With r2SCAN+U+rVV10, we obtain for Cu(NO3)2 in Pmn2_1, orthorhombic a cell volume per atom of 12 Å³ per atom. In experiments on Cu(NO3)2 (Pmn21), the volume is 12.92 Å³/atom (diffraction). Calculations on Y2Cu3O6 in C2/m, monoclinic with r2SCAN+U, with faces that a learned potential relaxed and DFT didn't yield a formation energy of a 5 nm nanoparticle from MLIP-relaxed slabs (no DFT relaxation) of -2.050 eV atom⁻¹. With r2SCAN, we obtain for LaSiO3 in P2_1/c, monoclinic an enthalpy of formation of -3.3 eV atom⁻¹. Calculations on Mg5VO6 in C2/m, monoclinic with r2SCAN+U yield a net magnetization of 0.0 Bohr magnetons per atom. Calculations on Sr4PdSe3 in R-3m, rhombohedral with HSE06 yield a theoretical minimum direct band gap of 1.30 eV and a theoretical band gap in the presence of spin-orbit coupling of 1.18 eV. With r2SCAN, we obtain for a neutral Ti vacancy defect (Vac_{Ti}) in TiGe in Pnma, orthorhombic (Ti-rich conditions) a defect formation energy of 2.4 eV. Calculations on Ba2Ca3Si2N6 in C2/m, monoclinic with r2SCAN yield a D_calc of 4.22 g/cc, a decomposition energy ΔEd (compound minus competing phases) of 44 meV atom⁻¹ and a cohesion energy of 4.94 eV atom⁻¹. With G0W0@r2SCAN, we obtain for Na2Sr4(O2)5 in P2_1/c, monoclinic (gap: G0W0) a theoretical smallest direct gap from G₀W₀, neglecting the electron–hole interaction of 6.16 eV. Calculations on CaRhO3 in P2_1/m, monoclinic with r2SCAN yield a rigidity modulus of 76 GPa and an E of 197 GPa. Calculations on the (110) surface of Ca5Au2Tl4 in Pbam with r2SCAN yield a γ_surf of 0.8 J/m². Calculations on Mg2NiO3 in P4/mmm, tetragonal with HSE06 yield a highest magnetic moment on any atom of 1.70 Bohr magnetons, a saturation magnetic polarisation Js of 0.00 T and an E(lowest non-FM order) − E(FM) of -83 meV per magnetic atom. Calculations on V2O5 in Pnma, orthorhombic with HSE06+D3 yield a theoretical VBM–CBM gap of 3.0 eV. Experimentally, V2O5 (Pmmn) has an optical gap of 2.31 eV (powder, diffuse reflectance). With r2SCAN+U, we obtain for Ti2Si2O7 in P-1, triclinic a highest magnetic moment on any atom of 0.71 Bohr magnetons, a saturation magnetic polarisation Js of 0.00 T and an E(lowest non-FM order) − E(FM) of -3.2 meV per magnetic atom. Calculations on KGaAl2Te4 in C2/c, monoclinic with r2SCAN yield a D_calc of 3.93 g/cc, a decomposition energy ΔEd (compound minus competing phases) of 66 meV atom⁻¹ and a cohesion energy of 3.15 eV atom⁻¹. Calculations on the (012) facet of TlBiO3 in Pcca, orthorhombic with r2SCAN+rVV10 yield a γ_surf of 0.7 J/m². With r2SCAN, we obtain for Na2Si2O5 in Pccn a net magnetization of 0.0 Bohr magnetons per atom. With r2SCAN, we obtain for Na2Nd2Cu(BO3)3 in Ima2 a cell volume per atom of 12 Å³ per atom. With G0W0 with spin-orbit coupling, we obtain for CdS2 in Pnnm a theoretical VBM–CBM gap of 1.9 eV. With r2SCAN, we obtain for TaMnGa2Al4 in P4/mmm, tetragonal a D_calc of 6.71 g/cc, a decomposition energy ΔEd (compound minus competing phases) of 30 meV atom⁻¹, a cohesion energy of 4.15 eV atom⁻¹ and a total DOS at the Fermi energy of 0.18 per eV per atom. Calculations on the (120) facet of Zn2GaSbN4 in Pmn2_1, orthorhombic with r2SCAN yield a γ_surf of 1.3 J/m². With r2SCAN, we obtain for the (0001) surface of BiZr9Te17 in P3m1 (slab: large) a H adsorption energy (r2SCAN) of 0.08 eV, a N adsorption energy (r2SCAN) of -1.03 eV and an E_ads(H) − E_ads(N) (r2SCAN) of 1.11 eV. With HSE06, we obtain for La4Nd2O9 in C2/m (remark: 4f levels left out) a theoretical minimum direct band gap of 5.13 eV. Calculations on CdBe4Te5 in P-4m2, tetragonal with r2SCAN+rVV10 yield a net magnetization of 0.0 Bohr magnetons per atom. With r2SCAN, we obtain for W4Rh in P4/mmm (no spin) a cell volume per atom of 16 Å³ per atom.